RbLiMgF4 (P4/mmm), at 4 GPa / WC / electron effective mass 0.57 mₑ
orthorhombic silicon diselenide, (001) plane strained biaxially by +0.75% / r2SCAN+D3(BJ) / min. optical phonon freq. at Γ (imag. as negative) 49.06 cm⁻¹
CsPt2S3 (R-3m) / HSE06@PBE / computed VBM–CBM gap 2.20 eV
anatase titanium dioxide (#141), under uniaxial strain of -2% in the [110] direction / GW (G₀W₀@PBEsol) / computed VBM–CBM gap 3.77 eV; vs experimental value: unstrained TiO2 (anatase, I41/amd): band gap = 3.2 eV (bulk value)
PdSnSb2 (R3m) / PET-OMat-S (machine-learned potential) / Hill-averaged shear modulus G_H 7.23 GPa / VRH-averaged elastic modulus E 20.69 GPa / C11 60.60 GPa / C12 41.40 GPa / C13 43.97 GPa / C33 73.89 GPa
CLi (#71), (010) plane strained biaxially by +3% / DFT-PBE / electron effective mass 0.66 mₑ
Mo3SeTaTe7, two-dimensional crystal / rev-vdW-DF2 / DOS within ~0.2 eV of E_F 0.335 states/eV per atom
MoN3Ti2 (#71) / DFT-PBEsol / DOS within ~0.2 eV of E_F 0.449 states/eV per atom
Ge2Si2Ti3Zr (#6) / revPBE (remark: doubtful: it includes the strain energy of another functional's geometry) / E_f -0.69 eV/atom
Ag2Tl2AsCl (Pmn21), +2% uniaxial strain along [001], other dimensions held / DFT-PBE / mean nearest-neighbour distance 2.705 angstrom / minimum first-shell distance around Ag 2.433 angstrom / longest Ag–neighbour distance in the first coordination sphere 2.745 angstrom
CoIrSi2 (#4) / PET-OMat-S (machine-learned potential) / E_f -0.57 eV/atom
CoNiO2 (#166) / DFT-PBE / mean atomic volume 9.8 Å3/atom
TiO (titanium monoxide) (#131), external pressure of 10 GPa / DFT-PBEsol / Fermi-surface average of v_F 2.089 10⁵ m/s
Hf2TiS6 (C2/m) / DFT (LDA) / mean atomic volume 19.5 Å3/atom
CrF12K4Pt (#166), (0001) plane strained biaxially by +1% / DFT-PBE / mean atomic volume 17.1 Å3/atom
Al2S3 (aluminum sulfide) (#9) / HSE06@PBE / computed lowest direct band-gap energy E_dir 4.050 eV; vs experimental value: Al2S3 (α, P61): band gap = 4.1 eV (300 K)
GaAl3O6 (R3) / WC / computed VBM–CBM gap 4.69 eV; vs experimental value: GaAl3O6 (alloy, R-3c): band gap = 7.88 eV (film, XPS energy-loss onset)
Zn5HgS6 (P3m1) / PET-OMat-S (machine-learned potential) / mean atomic volume 21.2 Å3/atom
BaO6SrZr2 (#225), keeping the BaSrTi2O6 lattice / DFT-PBEsol / harmonic mean of the directional hole effective masses 0.569 mₑ
Al8P2As3Sb3 (P3m1), -1.2% uniaxial strain along [0001] / DFT-r2SCAN / mean atomic volume 24.4 Å3/atom
AlAsGa2P2 (#156) / DFT-PBE (remark: doubtful) / total (electronic + ionic) dielectric constant 12.8
HfSe4Zr (#12), (100) plane strained biaxially by +0.5% / PBE+D3(BJ) / min. optical phonon freq. at Γ (imag. as negative) 58.12 cm⁻¹
SSe7W4 (#156), (0001) plane strained biaxially by +2.4% / GLLB-SC / harmonic mean of the directional hole effective masses 0.961 mₑ
Co2Mn2O7 (#43) / PBE+U / total magnetic moment per atom 0.18 Bohr magnetons per atom
BrCl5CsGa2Rb (#44) / PBE+D3 / mean atomic volume 30.0 Å3/atom
Pb2ZrTiO6 (PZT 50/50) (#25), (001) plane strained biaxially by -0.5% / LDA+U (remark: doubtful) / harmonic mean of the directional hole effective masses 0.534 mₑ
delafossite copper indium oxide (#166), +2.25% biaxial strain parallel to (0001), zero out-of-plane strain / DFT-r2SCAN (remark: without LO-TO splitting) / top zone-centre optical mode 641 cm⁻¹; vs experimental value: unstrained CuInO2 (3-layer polytype, R-3m): highest zone-centre phonon = 678 cm⁻¹ (powder, Raman)
TiRu2Cu (P4/mmm) / DFT-PBEsol / E_f -0.12 eV/atom
SiC (silicon carbide) (#194), under uniaxial strain of +2% in the [11-20] direction / non-SCC DFTB (tight binding) (remark: without LO-TO splitting) / top zone-centre optical mode 1144 cm⁻¹; vs experimental value: unstrained SiC (3-layer polytype, F-43m): highest zone-centre phonon = 795 cm⁻¹ (Raman)
Cs2Pb2Cl3Br3 (Pmmm), +1.6% uniaxial strain along [010] / SevenNet-0 (machine-learned potential) / mean atomic volume 41.0 Å3/atom
zinc-blende aluminum nitride / DFT-r2SCAN / K_0 211 GPa; vs experimental value: AlN (P63mc): bulk modulus = 201 GPa (ceramic, hot pressed, 1% porosity)
Rb2KInF6 (Fm-3m) / WC / electron effective mass 0.58 mₑ